Calculated properties

| compound | symmetry | system | functional | remark | result | lab value |
|---|---|---|---|---|---|---|
| tungsten telluride | - | two-dimensional (2D) nanosheet | rev-vdW-DF2 | - | formation energy from the elements 0.03 eV atom⁻¹ | - |
| trigonal GaInNAs | P3m1, trigonal | - | DFT (PBEsol) | - | density 6.093 g/cm³; mean NN distance 2.237 Å; cell parameter a 3.606 Å; lattice parameter c 6.619 Å; average distance between each In atom and its closest neighbour 2.169 Å | - |
| hexagonal BaAuBi | P63/mmc, hexagonal | - | DFT (PBE) | - | density 8.864 g/cm³; mean NN distance 3.156 Å; cell parameter a 4.972 Å; lattice parameter c 9.508 Å; Au–neighbour distance averaged over the 3 closest atoms 2.871 Å | a = 4.886, c = 9.241 Å (diffraction) |
| HfSSe | - | two-dimensional (2D) nanosheet | PBE+D3(BJ) | - | formation energy from the elements -1.42 eV atom⁻¹ | - |
| tetragonal STO | P4mm, tetragonal | - | LDA+U | doubtful | mh* (harmonic average over directions) 1.148 m_e | - |
| tetragonal La2AlGaO6 | P4/mmm, tetragonal | superlattice with 1/1 periodicity | MACE-MPA-0 (machine-learned potential) | - | VRH shear modulus G 108.5 GPa; Hill Young's modulus EH 274.8 GPa; Poisson's ratio (Voigt–Reuss–Hill average) 0.267; longitudinal sound speed in the polycrystalline material 7.096 km s⁻¹; polycrystalline transverse sound velocity 4.003 km s⁻¹; ΘD (elastic) 586.6 K | - |
| hexagonal HfTiZr2N4 | P-6m2, hexagonal | superlattice with 1/1 periodicity | DFT (PBE) | - | density 8.448 g/cm³; mean NN distance 2.240 Å; cell parameter a 3.128 Å; lattice parameter c 10.79 Å; Hf–neighbour distance averaged over the 6 closest atoms 2.258 Å; Ti–neighbour distance averaged over the 6 closest atoms 2.203 Å | - |
| AsSbSe2Te | - | two-dimensional (2D) nanosheet, bilayer, 180° twist, Se on top of Te | HSE03 | doubtful: the k-points may have missed a band edge, or a crossing of bands | E_vac − E_CBM 4.60 eV | - |
| FeNiSeTe | P-6m2 | 2 + 2 superlattice | PET-OMat-S (machine-learned potential) | - | VRH shear modulus G 16.81 GPa; Hill Young's modulus EH 46.84 GPa; second-order elastic constant C11 103.3 GPa; second-order elastic constant C12 63.86 GPa; second-order elastic constant C13 56.08 GPa; second-order elastic constant C33 100.7 GPa | - |
| monoclinic SnPbCSi | Pm, monoclinic | superlattice with 2/2 periodicity | DFT (PBEsol) | - | formation energy from the elements 0.88 eV atom⁻¹ | - |
| MoSSe | - | two-dimensional (2D) nanosheet, double layer, 180° relative rotation, S facing a hollow of the other layer | PBE+D3(BJ) | doubtful | E_vac − E_CBM 3.61 eV | - |
| GeBi2Te4 | - | two-dimensional (2D) nanosheet, bilayer, one layer rotated by 180°, Te directly above Te | DFT-LDA | doubtful: the smearing may have much effect on the result | IP 4.40 eV | - |
| orthorhombic strontium peroxide | Cmcm, orthorhombic | - | SevenNet-0 (machine-learned potential) | - | formation energy from the elements -1.88 eV atom⁻¹ | SrO2 (I4/mmm): formation enthalpy -633.4 kJ/mol, or -2.188 eV/atom (298 K) |
| orthorhombic ordered NbAs0.5P0.5 | Pmn21, orthorhombic | superlattice with 2/2 periodicity | MACE-MPA-0 (machine-learned potential) | - | VRH shear modulus G 101.0 GPa; Hill Young's modulus EH 258.1 GPa; Poisson's ratio (Voigt–Reuss–Hill average) 0.279; longitudinal sound speed in the polycrystalline material 6.690 km s⁻¹; polycrystalline transverse sound velocity 3.706 km s⁻¹; ΘD (elastic) 483.1 K | - |
| monoclinic Ti2Ta2Si3Ge | Pm, monoclinic | - | DFT (PBE) | - | mean density of states in a window of roughly ±0.4 eV centred on EF 0.620 states/eV per atom | - |
| tetragonal Co2NiIrAl4 | P4/mmm, tetragonal | superlattice with 1/1 periodicity | DFT (PBE) | - | mean density of states in a window of roughly ±0.4 eV centred on EF 0.480 states/eV per atom; spin polarization around the Fermi energy 2.46 % | - |
| orthorhombic ordered Ta0.5Nb0.5C | Pmm2, orthorhombic | - | r2SCAN meta-GGA | - | V/N 11.6 Å³/atom | - |
| trigonal CoPtNi4Cu2 | P3m1, trigonal | superlattice with 1/1 periodicity | DFT (PBEsol) | - | calculated VBM–CBM gap 0.00 eV | - |
| niobium diselenide | - | two-dimensional (2D) nanosheet, bilayer, one layer rotated by 180°, Se directly above Se | DFT (PBE) | - | work function Φ 5.53 eV | - |
| tetragonal ordered Mo0.5W0.5Si2 | P4/mmm, tetragonal | superlattice with 1/1 periodicity | DFT (PBE) | - | mean density of states in a window of roughly ±0.4 eV centred on EF 0.130 states/eV per atom | - |
| Nb2Ta2S3Te3Se2 | P3m1 | - | r2SCAN meta-GGA | doubtful: it includes the strain energy of another functional's geometry | formation energy from the elements -0.82 eV atom⁻¹ | - |
| monoclinic MgZnSn2Se4 | Pm, monoclinic | superlattice with 2/2 periodicity | DFT (PBE) | - | CBM effective mass 0.29 m_e | - |
| BiAsSe2Te | - | two-dimensional (2D) nanosheet, bilayer, 180° twist, Te on top of Se | PBE+D3(BJ) | doubtful | E_vac − E_CBM 5.20 eV | - |
| rhombohedral InScGaAlO6 | R3, rhombohedral | superlattice with 1/1 periodicity | DFT-LDA | - | ΘD (elastic) 614.4 K | - |
| TiS2 | - | sheet, two layers, parallel, S over a deeper S | PBE+D3(BJ) | - | cell parameter a 3.364 Å; mean NN distance 2.413 Å; distance between the outermost atomic planes 8.455 Å; interlayer separation d (center to center) 5.583 Å | - |
| monoclinic AlGaNP | Pm, monoclinic | superlattice with 3/3 periodicity | DFT-LDA | doubtful: it includes the strain energy of another functional's geometry | formation energy from the elements -0.64 eV atom⁻¹ | - |
| WSSe | - | sheet, two layers, turned 180°, S over W | LAK | doubtful | IP 4.34 eV | - |
| ZrSSe | - | two-dimensional (2D) nanosheet | r2SCAN meta-GGA | doubtful | E_vac − E_CBM 5.23 eV | - |
| orthorhombic Al2Ga2PAs2Sb | Amm2, orthorhombic | superlattice with 1/1 periodicity | DFT (PBE) | doubtful: the gap is so narrow that the bands may be inverted | mh* (harmonic average over directions) 0.118 m_e | - |
| monoclinic CoNiAgCuSn4 | P2/m, monoclinic | superlattice with 1/1 periodicity | PET-OMat-S (machine-learned potential) | - | compression modulus 85 GPa | - |
| rhombohedral CsRbSnCl6 | R-3m, rhombohedral | superlattice with 2/2 periodicity | DFT (PBE) | - | CBM effective mass 0.61 m_e | - |
| tetragonal InSn | P4/mmm, tetragonal | superlattice with 1/1 periodicity | DFT (PBE) | - | product of resistivity and electron mean free path along the c direction 7.478 10⁻¹⁶ Ω m² | - |